Calculated properties

Q: What does DFT (PBE) give for a freestanding sheet of S5 Se1 Zr3?
A: The VBM depth below vacuum is 6.2 eV.

Task: estimate the RPBE result for a freestanding sheet of Hf1 S1 Se1 [P3m1] (2 monolayers).
Answer: VBM depth below vacuum 5.6 eV

Q: What does DFT (PBEsol) give for a (001)-oriented rock salt CsBr surface [Fm-3m] (14.4-Å-thick slab)?
A: The VBM depth below vacuum is 5.7 eV.
Experiment gives CsBr (Pm-3m) an ionisation energy of 7.29 eV (photoelectric threshold).

Q: What does DFT (PBEsol) give for the (001) surface of TiO2(B) [C2/m] (18.8 Å film)?
A: The VBM depth below vacuum is 6.9 eV.
In the lab, TiO2 (P42/mnm) shows an ionisation energy of 7.57 eV (single crystal, (001) face, UPS work function plus XPS valence-band edge).

Q: What does DFT-LDA give for a (010)-oriented Si5 Sn1 surface [Imm2] (17.8 Å layer with hydrogen surface passivation)?
A: The VBM depth below vacuum is 4.4 eV.

Q: What does DFT (PBE) give for a (11-20)-oriented Na3As-type Li3P surface (8.5-Å-thick slab)?
A: The VBM depth below vacuum is 3.9 eV.

Q: What does DFT (PBEsol) give for a (11-20)-oriented 2H-LiNbS2 surface [P63/mmc] (8.3-Å-thick slab)?
A: The VBM depth below vacuum is 4.1 eV.

Q: What does optB88-vdW give for a (100)-oriented t-ZrO2 surface (5.4-Å-thick slab)?
A: The VBM depth below vacuum is 5.2 eV.

Q: What does DFT (PBEsol) give for a (110)-oriented zircon-type HfSiO4 surface (7.0-Å-thick slab)?
A: The VBM depth below vacuum is 7.9 eV.

Task: estimate the DFT-LDA result for the (110) surface of zinc-blende SiGe [F-43m] (3.9 Å film, hydrogen-capped).
Answer: VBM depth below vacuum 5.1 eV

Task: estimate the r2SCAN meta-GGA result for a (100)-oriented Al2 N1 P1 surface [P-4m2] (12.4-Å-thick slab).
Answer: VBM depth below vacuum 5.0 eV

Q: What does DFT-LDA give for a freestanding sheet of Cd1 O4 Sn3 [Amm2] (thickness 1 layer) (remark: doubtful)?
A: The VBM depth below vacuum is 5.2 eV.

Task: estimate the r2SCAN+D4 result for a freestanding sheet of Bi3 Sb1 Te6 [Cm] (2 monolayers) (remark: doubtful).
Answer: VBM depth below vacuum 5.0 eV

Q: What does DFT (PBEsol) give for a (11-20)-oriented ordered InAs0.5Sb0.5 surface [R3m] (4.5-Å-thick slab)?
A: The VBM depth below vacuum is 5.0 eV.

Task: estimate the DFT (PBE) result for a (11-20)-oriented Al2 As2 In3 Sb3 surface [R3m] (8.9-Å-thick slab).
Answer: VBM depth below vacuum 4.8 eV

Task: estimate the DFT-LDA result for a freestanding sheet of ordered GaSe0.5S0.5 (remark: doubtful).
Answer: VBM depth below vacuum 6.0 eV